Crystal & Symmetry & System & Theory & Remark & Compression modulus [GPa] & observed \\
\hline
trigonal CrMoW2N4 & P3m1 & - & PET-OMat-S (machine-learned potential) & - & 305 & - \\
monoclinic Al3Ag3Ni & Cm & - & PET-OMat-S (machine-learned potential) & - & 101 & - \\
rhombohedral ordered Mg0.5Zn0.5SiO3 & R3 & - & rigid-ion Morse (force field) & - & 194 & - \\
InGaSb2 & Ima2 & - & PET-MAD-S 1.6 (machine-learned potential) & - & 44 & - \\
cubic ordered Mg0.5Zn0.5Al2O4 & F-43m & - & SevenNet-0+D3(BJ) (machine-learned potential) & - & 189 & - \\
monoclinic ordered Hf0.5Zr0.5GeO4 & Cm & - & MACE-MPA-0 (machine-learned potential) & - & 158 & - \\
trigonal InBNP & P3m1 & - & SevenNet-0 (machine-learned potential) & - & 96 & - \\
2H-silicon & - & - & Stillinger-Weber (force field) & - & 101 & Si (Fd-3m): bulk modulus 97.9 GPa (diamond anvil XRD) \\
cubic aluminum (Al) & Fm-3m & - & r²SCAN & - & 93 & bulk modulus 76 GPa (fcc, 298 K, from elastic constants) \\
cubic MoTiBa2O6 & Fm-3m & - & CHGNet 0.3.0 (machine-learned potential) & - & 138 & - \\
monoclinic NiPtGeSi & Pm & - & PET-OMat-S (machine-learned potential) & - & 151 & - \\
hexagonal ordered Hg0.5Mg0.5Se & P63mc & - & SevenNet-l3i5+D3(BJ) (machine-learned potential) & - & 45 & - \\
Au2CuIn3 & P-3m1 & - & SevenNet-l3i5 (machine-learned potential) & - & 67 & - \\
rock-salt TiN & Fm-3m & - & GGA-PBE & - & 279 & bulk modulus 318 GPa (rock-salt) \\
orthorhombic MoZrHfN3 & Imm2 & - & MACE-MPA-0 (machine-learned potential) & - & 239 & - \\
tetragonal Al2NiRh & P4/mmm & - & GGA-PBE & - & 175 & - \\
rhombohedral AlInO3 & R3c & - & GGA-PBEsol & - & 181 & - \\
AuAlSn2 & P-3m1 & - & PET-MAD-S 1.6 (machine-learned potential) & - & 70 & - \\
trigonal ordered GaTe0.25Se0.75 & P3m1 & - & PBE+D3(BJ) & - & 30 & - \\
tetragonal In4CuAg & I422 & - & MACE-MPA-0 (machine-learned potential) & - & 54 & - \\
orthorhombic TaTi2HfO8 & Pmmm & - & SevenNet-l3i5 (machine-learned potential) & - & 209 & - \\
hexagonal TiKPBr2 & P-6m2 & - & GGA-PBEsol & - & 41 & - \\
hexagonal Hf2N2S & P63/mmc & - & PET-OMAD-S (machine-learned potential) & - & 175 & - \\
fcc copper & - & - & CHGNet 0.3.0 (machine-learned potential) & - & 171 & bulk modulus 137 GPa \\
Pd3Fe & Pm-3m & on the lattice of Ni3Fe & EAM (force field) & - & 501 & Pd3Fe (atomically ordered cubic (Cu3Au type), Pm-3m): bulk modulus 188 GPa (single crystal, high-pressure single-crystal neutron diffraction) \\
cubic MoCo & Pm-3m & - & EAM (force field) & not the ground state & 186 & - \\
cubic ordered Zn0.25Cd0.75Te & P-43m & - & MACE-MPA-0 (machine-learned potential) & - & 36 & - \\
hexagonal AlZr6SiC4 & P-6m2 & - & PET-OMat-S (machine-learned potential) & - & 150 & - \\
orthorhombic FeCs2AsI & Ima2 & - & PET-OMat-S (machine-learned potential) & doubtful: it relaxed to a cell whose proportions differ from the given one's by over 8% & 8 & - \\
NaCl-type tin monoselenide & - & - & r²SCAN & - & 54 & SnSe (alpha-SnSe, GeS type, orthorhombic Pnma): bulk modulus 31.1 GPa (synchrotron powder XRD in DAC) \\
YSc2AlN4 & Cmme & - & PET-OMAD-S+D3(BJ) (machine-learned potential) & - & 204 & - \\
monoclinic ordered Sc0.4In0.4Al0.2N & Cm & - & PET-OMat-S+D3(BJ) (machine-learned potential) & - & 196 & - \\